Simulation summary

At the HSE06+D3 level, an isolated sheet of Al2Br3P3Si2 in P31m, trigonal (3 layers) shows a calculated smallest direct gap of 2.847 eV.
At the HSE06 hybrid DFT level, the (001) facet of Ag4O5Te in I4/m, tetragonal (3.9 Å film) shows a calculated smallest direct gap of 1.712 eV.
At the HSE12s level, SiSbTe3 in R-3 shows a calculated smallest direct gap of 0.921 eV and a hole mass (harmonic mean over directions) of 0.666 m_e. In experiments on it, the band gap is 0.6 eV (powder, optical absorption edge).
At the DFT (PBEsol) level, ordered Mg0.5Zn0.5O in P-4m2, tetragonal shows a calculated smallest direct gap of 1.644 eV. As measured, Mg0.5Zn0.5O (alloy, P63mc) has a band gap of 4.5 eV (film).
According to HSE06 hybrid DFT, a sheet of Ge2STe in Pmc21 (2 layers) has a calculated smallest direct gap of 1.267 eV.
At the HSE06 hybrid DFT level, the (100) facet of O6PtSr2Ti in I4/m, tetragonal (8.2 Å film) shows a calculated smallest direct gap of 1.551 eV.
At the HSE06 hybrid DFT level, the (010) facet of CGe4Sn in Cm, monoclinic (3.8 Å film) shows a calculated smallest direct gap of 1.371 eV.
At the r2SCAN+D3(BJ) level, scandium(III) sulfide (Sc2S3) in P-3m1, trigonal shows a calculated smallest direct gap of 2.614 eV. Measurements on Sc2S3 (Fddd) find a band gap of 2.78 eV.